Formula	Symmetry	measured	Theory	Remark	Result
FrFe(CO3)2	R-3	-	r2SCAN+U	-	basal-plane hole effective mass 3.6 m₀
Al5RhHf	#123	-	DFT (r2SCAN)	metallic, and in good metals electrons carry most of the heat	K/μ 1.64; compressional wave velocity 6.19 km/s; transverse speed of sound 3.59 km/s; mean sound speed 3.99 km/s; Debye temp. 465 K; κ_min 1.1 W/(m K)
VNiCs2Se4	#15	-	r2SCAN+rVV10	-	ΔE_f -1.1 eV/atom
lanthanum phosphate	#14	-	DFT (r2SCAN)	-	single-crystal elastic constant C11 252 GPa; single-crystal elastic constant C12 74.2 GPa; single-crystal elastic constant C13 71.1 GPa; single-crystal elastic constant C22 207 GPa; single-crystal elastic constant C23 69.6 GPa; single-crystal elastic constant C33 183 GPa
Ca5Ge2Si	#140	-	DFT (r2SCAN)	-	electronic DOS at the Fermi energy 0.21 per eV per atom
Cr4GeSe8	#216	-	DFT (r2SCAN)	-	nearest-neighbour bond length d(Ge–Se) 2.44 angstrom; nearest-neighbour bond length d(Cr–Se) 2.46 angstrom
PdFeTi6	#12	-	DFT (r2SCAN)	-	N_3d(E_F) of Ti in states/(eV·Ti atom) 0.81; N_3d(E_F) of Fe in states/(eV·Fe atom) 0.41; N_4d(E_F) of Pd in states/(eV·Pd atom) 0.27
C10H6O4N4	#69	-	r2SCAN+rVV10	-	single-crystal elastic constant C11 29.6 GPa; single-crystal elastic constant C12 1.4 GPa; single-crystal elastic constant C13 4.9 GPa; single-crystal elastic constant C22 49.4 GPa; single-crystal elastic constant C23 44.5 GPa; single-crystal elastic constant C33 247 GPa
BiAgCs2	#63	-	r2SCAN+rVV10	-	electric field gradient V_zz at Cs -4.42 ×10²¹ V/m²; (V_xx − V_yy)/V_zz at the Cs site 0.24; magnitude of the Cs quadrupole coupling constant 0.367 MHz; highest zero-field quadrupole resonance frequency of the Cs nuclei 0.078 MHz; electric field gradient V_zz at Ag -18.8 ×10²¹ V/m²; (V_xx − V_yy)/V_zz at the Ag site 0.04
gadolinium monosilicide	#62	-	DFT (r2SCAN)	-	Drude plasma energy ħΩ_p 1.87 eV; Fermi-surface rms average of v_F 3.12 ×10⁵ m/s; product of electrical resistivity ρ and carrier mean free path λ 47.4 ×10⁻¹⁶ Ω m²; lowest plasma frequency ω_p 1.42 eV; max. plasma freq. 2.36 eV; best-axis ρλ 30.4 ×10⁻¹⁶ Ω m²
UCa2K3Te6	#12	-	r2SCAN+rVV10	-	nearest-neighbour bond length d(U–Te) 3.01 angstrom; nearest-neighbour bond length d(Ca–Te) 3.18 angstrom; nearest-neighbour bond length d(K–Te) 3.45 angstrom
RhCoGe	#129	-	DFT (r2SCAN)	-	logarithmic volume derivative of the magnetic moment 0.48; bulk modulus 196 GPa
BaN	C2/m	-	hybrid DFT (HSE06)	-	max. abs. magnetic moment per N atom (within atomic spheres) 0.24 μB
AuNiFe2N	#123	-	DFT (r2SCAN)	-	N(E_F) including spin-orbit coupling 0.40 per eV per atom
WCu2O4	#2	WCu2O4 (P1): volume 12.58 Å³/atom (diffraction)	DFT (r2SCAN)	-	mean atomic volume 13 Å3/atom
Ni8Mg2YLa	#160	-	DFT (r2SCAN)	-	J_s 0.079 T; spin polarization at E_F -45 %